Q: What does HSEsol give for fergusonite lanthanum orthoniobate [C2/c, #15]?
A: The calculated band gap Eg is 5.18 eV.
As measured, it has a band gap of 4.35 eV (monoclinic fergusonite, powder, UV-vis diffuse reflectance).

Q: What does r²SCAN+rVV10 give for the Tl3BSe2S (10-1) surface [P21/m, #11]?
A: The specific surface energy is 0.27 J/m^2.

Q: What does r²SCAN+rVV10 give for the HgTeSe2 (001) surface [P21, #4]?
A: The specific surface energy is 0.20 J/m^2.

Task: estimate the r²SCAN+U result for MgV3O8 [P21/c].
Answer: heat of formation -2.52 eV per atom

Task: estimate the r²SCAN+rVV10 result for In3AsSe6 [P-1, #2].
Answer: lattice contribution to the thermal conductivity along a at 300 K (Boltzmann transport, r2SCAN functional) 1.33 W/m·K, b-axis lattice thermal conductivity at 300 K from the Boltzmann transport equation with r2SCAN 0.87 W/m·K, lattice contribution to the c-axis thermal conductivity at 300 K from Boltzmann transport theory at the r2SCAN level 0.63 W/m·K, mean free path above which phonons carry half of the heat at 300 K (Boltzmann transport, r²SCAN) 11.3 nm, lattice contribution to the thermal conductivity at 300 K (directional average, single isotope per element, r2SCAN + BTE) 0.91 W/m·K and 4-phonon to total scattering rate ratio for heat-carrying modes (phonon BTE, r2SCAN, 300 K) 9.3 %

Q: What does Boltzmann equation in r²SCAN+rVV10 give for RbBiTe2 [R-3m, #166]?
A: The off-diagonal fraction κOD/κL at 300 K (BTE, r2SCAN) is 7.87 %, the ratio of maximum to minimum directional lattice thermal conductivity at 300 K from the Boltzmann transport equation with the r2SCAN functional is 1.17, the minimum over directions of the lattice thermal conductivity κl at 300 K from r2SCAN Boltzmann transport is 1.45 W/m·K, the r2SCAN Boltzmann-equation mean phonon linewidth relative to frequency at 300 K is 3.14 % and the average lattice thermal conductivity at 300 K from the Boltzmann transport equation with r2SCAN is 1.62 W/m·K.

Task: estimate the r²SCAN+rVV10 result for Fe3Ni2 [P4/mmm].
Answer: spectral bandwidth of optical hyperbolicity 0.00 eV, C* (CIE L*C*h) 4, CIE 1976 lightness (L*) 83, colour coordinate a* -2, yellowness (b*) 4 and minimum ħω_p over polarizations 6.01 eV

Task: estimate the r²SCAN+rVV10 result for Ho3Ga4 [Immm].
Answer: spectral bandwidth of optical hyperbolicity 0.00 eV, C* (CIE L*C*h) 12, CIE 1976 lightness (L*) 74, colour coordinate a* 2, yellowness (b*) 11 and minimum ħω_p over polarizations 2.36 eV

Q: What does r2SCAN meta-GGA give for Ag2GeS3 [P21/c, #14]?
A: The fraction of the positive contribution to thermal expansion canceled by modes with negative Grüneisen parameters at 300 K (r2SCAN) is 0.00 %, the largest principal thermal expansion coefficient at 300 K calculated with r2SCAN is 44.8 ppm/K, the min. directional CLTE (r2SCAN, 300 K) is 3.3 ppm/K and the thermal expansion coefficient along the axis of lowest expansion at 300 K calculated with r2SCAN is 3.3 ppm/K.

Q: What does HSE06 hybrid DFT give for CaGeN2 [I-42d, #122]?
A: The calculated smallest direct band-gap energy Eg,dir is 4.03 eV and the calculated electronic band gap Eg with SOC included is 4.03 eV.

Q: What does HSE06+D3 give for Sb2Te2S [R-3m, #166]?
A: The V/N is 27.6 A^3/atom.

Task: estimate the HSE06 hybrid DFT result for Ca3WO6 (tricalcium tungstate) [P21/c, #14].
Answer: calculated smallest direct band-gap energy Eg,dir 4.90 eV and calculated electronic band gap Eg with SOC included 4.64 eV
In experiments on Ca3WO6 (P21/c), the band gap is 3.6 eV (powder, diffuse reflectance).

Task: estimate the r2SCAN meta-GGA result for CeCdIn [P-3m1, #164].
Answer: heat of formation -0.51 eV per atom

Q: What does r2SCAN meta-GGA give for Mn3Pd5 [Cmmm, #65]?
A: The K0 is 150 GPa.

Task: estimate the r2SCAN meta-GGA result for CsNbSBr4 [C2].
Answer: V/N 34.7 A^3/atom

Task: estimate the r2SCAN meta-GGA result for Sc2Sn5 [Pmmn].
Answer: V/N 24.2 A^3/atom

Task: estimate the r²SCANh result for TiTaSbO6 [Cc, #9].
Answer: heat of formation -2.73 eV per atom

Q: What does r2SCAN meta-GGA give for Hf4CO [P21/c, #14]?
A: The heat of formation is -1.30 eV per atom.

Q: What does r2SCAN meta-GGA give for the (001) facet of MgMnSiO4 (magnesium manganese orthosilicate) [Imma, #74]?
A: The specific surface energy is 0.55 J/m^2.

Task: estimate the r2SCAN meta-GGA result for PrScO3 (praseodymium scandium oxide) [Pnma, #62].
Answer: heat of formation -3.79 eV per atom

Task: estimate the Boltzmann equation in the hybrid HSE06 result for Li3AlH6 [R-3] (temperature: 300).
Answer: mean phonon thermal conductivity at 300 K from Boltzmann transport with the HSE06 hybrid functional 6.13 W/m·K, lowest directional lattice thermal conductivity at 300 K from the Boltzmann transport equation with HSE06 6.09 W/m·K, lattice thermal conductivity anisotropy ratio κ_max/κ_min at 300 K (BTE, HSE06) 1.02, average phonon linewidth as a percentage of frequency at 300 K from a BTE calculation at the HSE06 level 6.22 % and relative coherence contribution to the lattice thermal conductivity at 300 K (BTE, HSE06) 11.37 %

Q: What does r²SCAN+rVV10 give for CaMg2As2 [P-3m1, #164]?
A: The K0 is 56 GPa.

Q: What does r²SCAN+rVV10 give for Tl2SnAs2Se6 [P-3]?
A: The mass density is 6.14 g/cm3, the E_compound − E_competing phases is -13 meV/atom and the cohesive energy is 3.10 eV per atom.

Task: estimate the r²SCAN+U result for Li4Ni3Ti3Sb2O16 [C2/m, #12].
Answer: calculated smallest direct band-gap energy Eg,dir 2.25 eV and calculated electronic band gap Eg with SOC included 2.25 eV

Task: estimate the r2SCAN meta-GGA result for Mg2Pd5Al [Pbam, #55].
Answer: heat of formation -0.77 eV per atom

Task: estimate the r²SCAN+rVV10 result for Sc4AsTe3 [Cmmm, #65].
Answer: modulus of elasticity in shear 43 GPa and modulus of elasticity 107 GPa

Q: What does r2SCAN meta-GGA give for Hf2GaC [P63/mmc]?
A: The electrical resistivity due to phonon scattering at 300 K in the direction of highest conductivity, calculated with r²SCAN is 14.07 μΩ cm, the resistivity ratio of the least conductive to the most conductive direction at the r2SCAN level is 5.25, the phonon-limited resistivity at 77 K from the Ziman formula (r2SCAN) is 3.36 μΩ cm, the r2SCAN phonon-limited TCR at 300 K is 0.371 % per K, the Drude momentum relaxation time at T = 300 K calculated with r²SCAN is 13.9 fs and the plasma energy ħω_p (r2SCAN) is 4.27 eV.

Task: estimate the HSE06 hybrid DFT result for Pb7SeBr12 [R-3, #148].
Answer: calculated smallest direct band-gap energy Eg,dir 2.79 eV and calculated electronic band gap Eg with SOC included 2.17 eV

Task: estimate the r2SCAN meta-GGA result for Y2PS [R-3m, #166].
Answer: V/N 22.1 A^3/atom

Task: estimate the r2SCAN meta-GGA result for Tb2FeCo2 [Cmce].
Answer: modulus of elasticity in shear 21 GPa and modulus of elasticity 59 GPa

Q: What does r2SCAN meta-GGA give for LaAu2AlGe [P4/nmm]?
A: The K0 is 104 GPa.

Task: estimate the r2SCAN meta-GGA result for the HoPt4 (131) surface [Cmmm, #65].
Answer: WF 4.50 eV